Simulation summary

HSE06 hybrid DFT gives ZnCuSn2P3Sb (P1) an electronic DOS in a window of about ±0.2 eV centered on the Fermi energy of 0.302 states/eV per atom.

DFT-LDA gives WMoRu4Rh2 (Amm2) (remark: doubtful: it includes the strain energy of another functional's geometry) a ΔEf of -0.2 eV per atom.

DFT (PBEsol) predicts that Ti8NbVCo2 (I4/mmm) has a length of lattice vector a of 4.310 angstrom, a unit-cell edge length c of 19.21 angstrom, a density ρ of 6.001 g/cm³, a mean nearest-neighbor separation of 2.634 angstrom, a shortest Co–neighbor distance in the first coordination shell of 2.569 angstrom and a maximum distance from Co to its first-shell neighbors of 2.589 angstrom.

r2SCAN meta-GGA predicts that Ba3La (P4/mmm) has a ΔEf of 0.1 eV per atom.

HSE06 hybrid DFT gives MgMnNi4Au2N2 (I4/mmm) (-2% biaxial strain in the (100) plane) (remark: not the ground state) a net spin moment of 0.6 μ_B/atom.

DFT (PBEsol) predicts that Lu3GaAlN5 (I4mm) (on the lattice of Sc3GaAlN5) has an electronic DOS in a window of about ±0.2 eV centered on the Fermi energy of 0.014 states/eV per atom.

BEEF-vdW gives HfZrPtSe3STe2 (Cm) a ΔEf of -0.8 eV per atom.

r2SCAN meta-GGA gives KAgF6 (R-3m) a calculated Eg^dir of 1.937 eV.

r2SCAN meta-GGA predicts that delafossite copper gallium oxide (+1.6% uniaxial strain along [0001]) (remark: without LO-TO splitting) has a highest phonon wavenumber at q = 0 (without LO–TO splitting) of 702 cm⁻¹. As measured, unstrained CuGaO2 (rhombohedral delafossite, R-3m) has a highest zone-centre phonon of 729 cm⁻¹ (Raman spectroscopy).

M06-2X gives BeHgS2 (Cm) (+1.5% biaxial strain in the (001) plane, other dimensions held) a calculated Eg^dir of 4.521 eV.

r2SCAN meta-GGA gives VAu5 (P2/m) (-0.75% biaxial strain in the (001) plane) a net spin moment of 0.0 μ_B/atom.

revPBE0 predicts that Sr6SiGeO2 (Imm2) (at 1.5 GPa) has a calculated Eg^dir of 1.246 eV.

r2SCAN meta-GGA predicts that AgGa2AsTe2 (I-4m2) has a density ρ of 5.731 g/cm³, a mean nearest-neighbor separation of 2.589 angstrom, a length of lattice vector a of 4.191 angstrom, a unit-cell edge length c of 19.05 angstrom and an average nearest-neighbor distance at the 4-coordinate Ga site of 2.567 angstrom.

r2SCAN meta-GGA gives Ga3Al2N4P (R3m) (+1% biaxial strain in the (10-10) plane) a unit-cell edge length c of 41.15 angstrom, a density ρ of 4.593 g/cm³, a mean nearest-neighbor separation of 1.966 angstrom, a shortest N–neighbor distance in the first coordination shell of 1.904 angstrom, a maximum distance from N to its first-shell neighbors of 1.996 angstrom and a perpendicular strain ε⊥ along the (10-10) normal of -0.675 %.

rMS-RPBEl predicts that Y2BiO2 (I4/mmm) (+2.4% biaxial strain in the (100) plane) has an electronic DOS in a window of about ±0.2 eV centered on the Fermi energy of 0.120 states/eV per atom and a mean in-plane stress σ∥ (positive = tensile) of 2.397 GPa.

r2SCAN meta-GGA predicts that K2NaTlI4 (P2/m) has a lowest ω_opt(Γ) (< 0 if imaginary) of 27.42 cm⁻¹, a mean electronic dielectric constant ε∞ of 3.322 and a static refractive index n(0) averaged over directions of 1.823.